PdNi2 [Immm] (AFM, alternating (110) planes) was studied in DFT (PBE), where its V/N equals 12 Å³/atom.

Within DFT (PBEsol), MgTe2 (magnesium ditelluride) [P6_3/mmc] is found to have a calculated band-gap energy of 0.0 eV.

A two-dimensional (2D) nanosheet of ZrSn2S6 was studied in DFT-LDA, where its hole effective mass (harmonic mean over directions) equals 0.323 m0.

Within DFT (PBEsol), NbW3 [Pm-3m] (remark: without LO-TO splitting) is found to have a highest Γ-point phonon frequency of 228 cm^-1.

Na3Li2NiO4 [Pmn2_1] was studied in PBE+U, where its formation energy from the elements equals -1.6 eV/atom.

TaP (tantalum monophosphide) [P-62m] was studied in DFT (PBE), where its density of electronic states g(E) within roughly 0.2 eV on either side of the Fermi level equals 0.354 states/eV per atom, its GH equals 55.95 GPa, its E_Hill equals 150.3 GPa, its elastic tensor component C11 equals 205.8 GPa, its elastic tensor component C12 equals 139.7 GPa and its elastic tensor component C13 equals 116.8 GPa.

WS2 (tungsten(IV) sulfide) [P6_3/mmc] (+2% biaxial strain parallel to (0001), zero out-of-plane strain) was studied in PBE+D3(BJ) (remark: without LO-TO splitting), where its highest Γ-point phonon frequency equals 427 cm^-1. Experimentally, WS2 (P63/mmc) has a highest zone-centre phonon of 438 cm⁻¹ (at 300 K, by infrared reflectance, on a pressed pellet).

Within DFT-LDA, SnS2 [I-42d] is found to have a calculated minimum direct energy gap of 1.431 eV. As measured, SnS2 (CdI2 type (C6), P-3m1) has a smallest direct gap of 2.88 eV (direct transition, optical absorption).

Within MACE-MPA-0 (machine-learned potential), CuCo [R-3m] is found to have a GH of 76.98 GPa, an E_Hill of 201.4 GPa, an elastic tensor component C11 of 331.1 GPa, an elastic tensor component C12 of 149.3 GPa, an elastic tensor component C13 of 84.36 GPa and an elastic tensor component C33 of 292.1 GPa.

Within EAM (force field), Ni2Cu3 [C2/m] ((001) in-plane biaxial strain of +1.2%) is found to have a V/N of 12 Å³/atom.

CdO [P63mc] was studied in MACE-MPA-0 (machine-learned potential), where its V/N equals 17 Å³/atom. When CdO (Fm-3m) is measured, the volume is 12.94 Å³/atom (diffraction).

Within DFT (PBEsol), Ge2CO6 [C222] (lattice fixed to that of Si2CO6) (remark: doubtful) is found to have a hole effective mass (harmonic mean over directions) of 2.829 m0.

Within SevenNet-0 (machine-learned potential), ZnScGaC2 [P-4m2] is found to have a V/N of 14 Å³/atom.

Within DFT (r2SCAN), CdZn4SSe4 [Imm2] (+1.2% shear deformation between [001] and [100]) is found to have a calculated minimum direct energy gap of 1.729 eV.

Within DFT (PBEsol), LaBiAl2O6 [I-42m] is found to have a me* of 0.30 m0.

Within PBE+D3(BJ), NaGaSeTe [P-6m2] (remark: doubtful) is found to have a cell parameter a of 4.212 Å and a unit-cell edge length c of 15.38 Å.